Benchmark for C44H32 (P-1)

Volume: calculated: r2SCAN+rVV10 9.28 Å³/atom | expt.: 9.82 Å³/atom (173 K, diffraction)